formula & space group & system & functional & remark & result & lab value \\
\hline
ordered Si$_{0.5}$Ge$_{0.5}$ & P$\bar{4}$m2, no. 115 & +2% uniaxial deformation along [100] & GFN1-xTB (tight binding) & - & average volume per atom 23.3 Å³/atom & - \\
InGa$_5$Bi$_6$ & P3m1, no. 156 & biaxial ε$_∥$ = -3%, (0001) plane & PET-OMAD-S (machine-learned potential) & - & average volume per atom 31.4 Å³/atom & - \\
Al$_2$B$_2$AsP$_3$ & Pm, no. 6 & - & LDA & - & enthalpy of formation -0.27 eV per atom & - \\
ordered Sn$_{0.5}$Si$_{0.5}$HfO$_4$ & C2/m, no. 12 & - & LDA & - & average electron effective mass 0.40 m_e & - \\
AgSc2AsSe2 & I-4m2 & - & HSE06 & - & calculated lowest direct band-gap energy E$_{dir}$ 2.424 eV & - \\
Ta$_3$AlC & Cmcm, no. 63 & - & PBEsol & - & B$_0$ 218 GPa & - \\
Rb2Sn2PSb & P3m1 & - & HSE06 & - & frequency of the lowest Γ-point optical mode (negative values denote imaginary frequencies) 34.39 cm^-1 & - \\
Hg3Zn3Se4Te2 & Cm & - & optB88-vdW & - & enthalpy of formation -0.38 eV per atom & - \\
Sc$_2$S & P4/nmm, no. 129 & biaxial ε$_∥$ = +1.5%, (100) plane & HSE06 & - & mean density of states in a window of roughly ±0.2 eV centred on E$_F$ 0.549 states/eV per atom; strain-induced change in total energy 3.583 meV per atom; average of the two in-plane principal stresses (tension taken as positive) 1.901 GPa & - \\
hcp cobalt & P6$_3$/mmc, no. 194 & -1% uniaxial deformation along [1$\bar{1}$00] & mBEEF & doubtful: this method may have relaxed the cell to another structure than the given one & average volume per atom 11.5 Å³/atom & unstrained Co (P63/mmc): volume = 11.08 Å³/atom (diffraction) \\
NaIn$_2$I$_3$ & Immm, no. 71 & biaxial ε$_∥$ = -1.5%, (010) plane & MACE-MPA-0 (machine-learned potential) & - & strain-induced change in total energy 2.309 meV per atom; average of the two in-plane principal stresses (tension taken as positive) -0.627 GPa & - \\
NbTi3C2N2 & I4/mmm & on the lattice of HfTi3C2N2 & HSE06 & - & calculated band-gap energy 0.00 eV & - \\
SrCu$_4$P$_2$ & R$\bar{3}$m, no. 166 & - & PET-MAD-S 1.6 (machine-learned potential) & - & average volume per atom 15.7 Å³/atom & - \\
RbKPdBr$_4$ & Pmmm, no. 47 & P = 6 GPa & HSE06 & - & calculated lowest direct band-gap energy E$_{dir}$ 2.271 eV & - \\
Sc$_3$ZnAl$_2$ & P4/mmm, no. 123 & biaxial ε$_∥$ = +3%, (110) plane & HSE06 & - & calculated band-gap energy 0.00 eV & - \\
Sr$_2$CaWO$_6$ & I4/m, no. 87 & - & WC & doubtful: it includes the strain energy of another functional's geometry & enthalpy of formation -2.86 eV per atom & - \\
La$_2$PdCu & Fm$\bar{3}$m, no. 225 & - & LDA & doubtful & Fermi velocity averaged over the Fermi surface 3.646 10⁵ m/s & - \\
MgWF$_6$ & Fm$\bar{3}$m, no. 225 & - & PET-MAD-S 1.6 (machine-learned potential) & - & enthalpy of formation -2.94 eV per atom & - \\
ZrAuAl & F$\bar{4}$3m, no. 216 & - & PBEsol & doubtful & Tr(κ$_L$)/3 at 300 K 22.88 W/mK; isotropic average of the lattice thermal conductivity tensor at 300 K in the absence of isotopic disorder 23.12 W/mK & - \\
SrHOI & P6$_3$mc, no. 186 & biaxial ε$_∥$ = -3%, (0001) plane & PBEsol & - & strain-induced change in total energy 10.45 meV per atom; average of the two in-plane principal stresses (tension taken as positive) -2.666 GPa & - \\
TaFePtPd & I$\bar{4}$m2, no. 119 & biaxial ε$_∥$ = +2%, (001) plane & PET-OMat-S (machine-learned potential) & - & strain-induced change in total energy 8.137 meV per atom; average of the two in-plane principal stresses (tension taken as positive) 4.125 GPa & - \\
AuBiS$_2$ & R$\bar{3}$m, no. 166 & biaxial ε$_∥$ = +1.5%, (0001) plane & r2SCAN & - & calculated band-gap energy 0.79 eV & - \\
CaFeOS & P2$_1$, no. 4 & biaxial ε$_∥$ = -1.2%, (100) plane & r2SCAN & - & calculated band-gap energy 1.12 eV & unstrained CaFeOS (polar hexagonal layered, CaZnOS type, P63mc): band gap = 1.43 eV (powder, diffuse reflectance UV-visible spectroscopy) \\
PtPdS$_4$ & P2$_1$/c, no. 14 & - & rVV10 & - & average volume per atom 20.4 Å³/atom & - \\